Simulation summary

Q: What does DFT (r2SCAN) give for hexagonal cadmium(II) sulfide (+3% isotropic strain within the (0001) plane)?
A: The computed Eg is 1.50 eV.
In experiments on unstrained CdS (P63mc), the band gap is 2.5 eV.

Q: What does hybrid DFT (HSE06) give for BaZrS₃ (barium zirconium trisulfide) (space group R3̄c)?
A: The calculated density is 4.320 g/cm³, the average nearest-neighbor distance is 2.656 Å, the length of lattice vector a is 7.122 Å, the lattice constant c is 17.05 Å and the ⟨dNN⟩ (Zr site, 6-fold coordination) is 2.532 Å.

Task: estimate the rSCAN result for RbK₂NaBr₄ (space group P2/m).
Answer: computed lowest direct bandgap 4.757 eV

Q: What does TASK give for MgBe₂Zn₂Te₅ (space group R3m)?
A: The harmonic mean of the directional hole effective masses is 0.353 m_e.

Task: estimate the PET-OMAD-S (machine-learned potential) result for HfMoCN (space group P31m).
Answer: elastic constant C44 152.6 GPa, Poisson's ratio (Hill) 0.297, isotropic aggregate VP 6.318 km s⁻¹, vt (polycrystal) 3.397 km s⁻¹ and θD from the mean sound velocity 497.6 K

Q: What does PET-OMat-S (machine-learned potential) give for TiGe3C4 (space group R3m)?
A: The cell volume per atom is 12.5 A^3/atom.

Task: estimate the mBEEF result for LiIrS₂ (space group P3̄m1).
Answer: cell volume per atom 15.5 A^3/atom

Task: estimate the EAM (force field) result for ZrTiPd (space group P4/nmm) (remark: doubtful: it relaxed to a cell whose proportions differ from the given one's by over 8%).
Answer: elastic constant C44 66.34 GPa, Poisson's ratio (Hill) 0.404, isotropic aggregate VP 4.858 km s⁻¹, vt (polycrystal) 1.954 km s⁻¹ and θD from the mean sound velocity 246.9 K

Task: estimate the MACE-MPA-0 (machine-learned potential) result for PtNiSi (space group P3m1) (+2.4% uniaxial deformation along [11̄00]).
Answer: strain-induced change in total energy 3.134 meV per atom and applied uniaxial stress (σ > 0 for tension) 2.970 GPa

Q: What does PET-MAD-S 1.6 (machine-learned potential) give for LaAu₄Pd (space group F4̄3m)?
A: The cell volume per atom is 20.0 A^3/atom.

Task: estimate the DFT (LDA) result for NiAs-type TiSe (space group P63/mmc) (-2% biaxial strain in the (11-20) plane).
Answer: minimum optical phonon frequency ω_min at the Γ point (imaginary modes negative) 186.2 1/cm

Task: estimate the hybrid DFT (HSE06) result for RbPBr₆ (space group C2/m).
Answer: computed lowest direct bandgap 1.720 eV

Q: What does BEEF-vdW give for Nb₉Fe₂Ru (space group C2/m)?
A: The cell volume per atom is 16.4 A^3/atom.

Q: What does WC give for In2NSb (space group Pmc21)?
A: The ΔEf is 0.09 eV atom⁻¹.

Q: What does HISS give for LuRhPtAu (space group Pmmm) (remark: without LO-TO splitting)?
A: The ω_max(Γ) is 174 1/cm.

Q: What does DFT-PBEsol give for Ni₂PdS₄ (space group Cmmm) (remark: without LO-TO splitting)?
A: The ω_max(Γ) is 323 1/cm.

Task: estimate the rVV10 result for CdI2-type vanadium(II) iodide.
Answer: computed Eg 1.06 eV

Q: What does optB88-vdW give for CdCuOS (space group P4/nmm) (-1.5% isotropic strain within the (100) plane) (remark: doubtful)?
A: The strain-induced change in total energy is 1.197 meV per atom.

Task: estimate the r2SCAN+D3(BJ) result for Sc₄Ge₂Br₃Cl (space group Cm).
Answer: calculated density 4.131 g/cm³, average nearest-neighbor distance 2.701 Å, length of lattice vector a 20.12 Å, unit-cell parameter b 3.832 Å, lattice constant c 6.626 Å and lattice parameter β (conventional cell) 109.2 °

Task: estimate the DFT-PBEsol result for La4CSeS2 (space group P2/m) (on the lattice of Y4CSeS2).
Answer: bulk resistivity at room temperature 34.7 micro-ohm cm

Task: estimate the DFT-PBEsol result for Pb₂Sn₂SeTe₃ (space group R3̄m).
Answer: elastic constant C44 47.97 GPa, Poisson's ratio (Hill) 0.246, isotropic aggregate VP 3.396 km s⁻¹, vt (polycrystal) 1.970 km s⁻¹ and θD from the mean sound velocity 207.4 K

Q: What does PET-MAD-S 1.6 (machine-learned potential) give for NbRuBi (space group F-43m)?
A: The ΔEf is -0.19 eV atom⁻¹.

Task: estimate the hybrid DFT (HSE06) result for InGa₅Al₂As₈ (space group R3m).
Answer: computed Eg 1.02 eV

Q: What does vdW-DF2 give for Li2InAlS4 (space group I-4)?
A: The cell volume per atom is 22.8 A^3/atom.

Q: What does hybrid DFT (HSE06) give for MgAg₂SiSe₄ (space group Pmn2₁)?
A: The CBM effective mass is 0.18 m_e.

Q: What does PET-OMat-S (machine-learned potential) give for Y₂IrSi (space group Amm2) (uniaxially strained by +2% along [001], zero transverse strain)?
A: The minimum optical phonon frequency ω_min at the Γ point (imaginary modes negative) is 94.25 1/cm.

Task: estimate the PET-OMAD-S (machine-learned potential) result for HfTi₃Ge₂ (space group I4mm).
Answer: ΔEf -0.70 eV atom⁻¹

Task: estimate the DFT-PBEsol result for In₄GaAs₂Sb₃ (space group R3m).
Answer: ΔEf -0.11 eV atom⁻¹

Task: estimate the DFT (r2SCAN) result for TiWVC3 (space group P3m1).
Answer: minimum optical phonon frequency ω_min at the Γ point (imaginary modes negative) 104.6 1/cm

Task: estimate the DFT-PBEsol result for TiZrV₂Si₂ (space group I4mm).
Answer: mean density of states in a window of roughly ±0.2 eV centred on EF 0.572 states/eV per atom, GH 63.15 GPa, Hill Young's modulus EH 168.1 GPa, elastic constant C11 200.4 GPa, elastic constant C12 184.5 GPa and elastic constant C13 96.67 GPa

Q: What does hybrid DFT (HSE06) give for CaGaAlS₄ (space group P4/nbm)?
A: The minimum optical phonon frequency ω_min at the Γ point (imaginary modes negative) is 82.21 1/cm.

Q: What does DFT-PBEsol give for BaSrLa₂F₁₀ (space group C2) (remark: doubtful: the cell and its end members may not have kept one structure)?
A: The energy of mixing ΔE_mix (reference states: BaLaF₅ and SrLaF₅, both in space group C2/c) is 2.264 meV per atom.